{"formula": "TiMn2S6", "sg": "C2/m", "case": "at 2 GPa", "xc": "rev-vdW-DF2", "cell volume per atom [Å^3/atom]": 17.2}
{"formula": "V5MnFe4", "sg": "P4/mmm", "xc": "PBEsol", "cell volume per atom [Å^3/atom]": 11.4}
{"formula": "GaAl3P2Sb2", "sg": "Cm, monoclinic", "case": "(001)-plane biaxial strain: +1%", "xc": "r2SCAN", "strain energy Es [meV per atom]": 1.981, "avg. in-plane stress (+ = tension) [GPa]": 1.274}
{"formula": "Mg3LiHg2", "sg": "P4/mmm, tetragonal", "xc": "PBEsol+D3(BJ)", "remark": "doubtful: it includes the strain energy of another functional's geometry", "E_f [eV/atom]": -0.27}
{"formula": "AgAu2InSb2", "sg": "P-4m2", "xc": "WC", "E_f [eV/atom]": 0.02}
{"formula": "HgI", "sg": "I4/mmm", "case": "at 1 GPa", "xc": "GW (G₀W₀@r²SCAN)", "calculated smallest direct gap [eV]": 2.942}
{"formula": "Cs2SnCl5Br", "sg": "I4mm", "case": "on the lattice of Cs2GeCl5Br", "xc": "mBEEF", "electron effective mass [mₑ]": 0.62}
{"formula": "AuCu3-type GdSn3", "xc": "HSE06", "remark": "not the ground state", "cell volume per atom [Å^3/atom]": 26.1, "measured": "volume 25.46 Å³/atom (diffraction)"}